We ran r²SCAN on MgMoN2 (P63/mmc) (+0.8% uniaxial strain along [11-20]) and found that its lattice parameter a is 2.912 angstrom, its c is 10.51 angstrom, its volumetric mass density is 6.348 g/cm³, its mean nearest-neighbour distance is 2.123 angstrom, its minimum first-shell coordination distance d_min of N is 2.116 angstrom and its longest center-to-vertex distance in the N coordination polyhedron is 2.154 angstrom. Measurements on unstrained MgMoN2 (P63/mmc) find a = 2.911, c = 10.55 Å (298 K, diffraction).

We ran r2SCAN+rVV10 on MoO₃-II (biaxial ε_∥ = +4.5%, (001) plane) and found that its lattice parameter a is 4.081 angstrom, its lattice constant b is 3.842 angstrom, its c is 6.724 angstrom, its volumetric mass density is 4.694 g/cm³, its mean nearest-neighbour distance is 1.767 angstrom and its minimum first-shell coordination distance d_min of O is 1.673 angstrom. Measurements on MoO3 (P21/m) find a = 3.954, b = 3.687, c = 7.095 Å (on the paper's own axes). Measurements on unstrained MoO3 (molybdite, Pnma) find a density of 4.71 g/cm³ (299 K, X-ray density).